First-principles data

With RPBE, we obtain for YVO₄ (I4₁/amd, No. 141) a mean atomic volume of 14 Å3/atom. In experiments on it, the volume is 13.28 Å³/atom (diffraction). With r2SCAN, we obtain for BeSO4 (I-4) a mean atomic volume of 12 Å3/atom. In the lab, BeSO4 (I-4) shows a volume of 11.59 Å³/atom (diffraction). With PBEsol, we obtain for Bi₂Ge₃O₉ (P6₃/m, No. 176) a mean atomic volume of 15 Å3/atom. Measurements on it find a volume of 14.86 Å³/atom (diffraction). Calculations on C15 CaAl₂ (Fd3̄m, No. 227) with OFR2 yield a mean atomic volume of 21 Å3/atom. Measurements on it find a volume of 21.49 Å³/atom (diffraction). Calculations on CsCuS₆ (P1̄, No. 2) with HSE06+D3 yield a mean atomic volume of 24 Å3/atom. Experiment gives it a volume of 25.24 Å³/atom (diffraction). Calculations on Cu₂ZnSnS₄ (I4̄, No. 82) with PBEsol yield a mean atomic volume of 19 Å3/atom. As measured, it has a volume of 20.02 Å³/atom (293 K, diffraction). Calculations on K₂EuSiSe₅ (P2₁/c, No. 14) with vdW-DF2 yield a mean atomic volume of 31 Å3/atom. In the lab, it shows a volume of 28.44 Å³/atom (171 K, diffraction). With optB88-vdW, we obtain for cotunnite-type SnCl2 (Pnma) a mean atomic volume of 26 Å3/atom. In the lab, it shows a volume of 26.49 Å³/atom (diffraction). With r2SCAN+D4, we obtain for Rb (Im-3m) a mean atomic volume of 94 Å3/atom. As measured, it has a volume of 88.70 Å³/atom (90 K, diffraction). With LDA, we obtain for ScAu₂ (I4/mmm, No. 139) a mean atomic volume of 17 Å3/atom. With r2SCAN, we obtain for rock-salt FeO a mean atomic volume of 10 Å3/atom. In experiments on FeO (Fm-3m), the volume is 10.12 Å³/atom (298 K, diffraction). Calculations on CsCl-type YMg with revPBE+D3 yield a mean atomic volume of 26 Å3/atom. When it is measured, the volume is 27.37 Å³/atom (diffraction). With B3LYP, we obtain for B33 ZrNi a mean atomic volume of 17 Å3/atom. In the lab, it shows a volume of 16.65 Å³/atom (diffraction). Calculations on Be2C (Fm-3m) with MACE-MPA-0 (a learned potential that was trained on PBE), at its own relaxed structure and not DFT's yield a mean atomic volume of 6 Å3/atom. Experiment gives it a volume of 6.77 Å³/atom (diffraction). With vdW-DF2, we obtain for MnP-type CrAs a mean atomic volume of 18 Å3/atom. Experiment gives it a volume of 15.57 Å³/atom (diffraction). Calculations on Pb₂NbO₂(SeO₃)₂Cl (P2₁, No. 4) with r2SCAN+D3 yield a mean atomic volume of 16 Å3/atom. As measured, it has a volume of 16.40 Å³/atom (293 K, diffraction). With r2SCAN, we obtain for antifluorite Li2S (Fm-3m) a mean atomic volume of 15 Å3/atom. Experimentally, it has a volume of 15.62 Å³/atom (diffraction). With r2SCAN+D3, we obtain for Mo₂N (I4₁/amd, No. 141) a mean atomic volume of 12 Å3/atom. As measured, it has a volume of 11.76 Å³/atom (diffraction). With HSE06+D3, we obtain for gamma′-Fe₄N (Pm3̄m, No. 221) a mean atomic volume of 11 Å3/atom. In the lab, Fe4N (P-43m) shows a volume of 10.89 Å³/atom (diffraction). Calculations on ScCu₂ (I4/mmm, No. 139) with r2SCAN yield a mean atomic volume of 15 Å3/atom. Calculations on wurtzite AlN (P6₃mc, No. 186) with vdW-DF3-opt2 yield a mean atomic volume of 11 Å3/atom. In experiments on AlN (P63mc), the volume is 10.43 Å³/atom (diffraction). Calculations on α-AlH₃ with BEEF-vdW yield a mean atomic volume of 9 Å3/atom. When AlH3 (Pnnm) is measured, the volume is 9.52 Å³/atom (293 K, diffraction). Calculations on rhombohedral AgTaO₃ (R3c, No. 161) with LAK yield a mean atomic volume of 12 Å3/atom. As measured, it has a volume of 12.10 Å³/atom (diffraction). Calculations on ZrPt (Cmcm, No. 63) with B3LYP yield a mean atomic volume of 20 Å3/atom. Measurements on ZrPt (Pm-3m) find a volume of 18.13 Å³/atom (diffraction).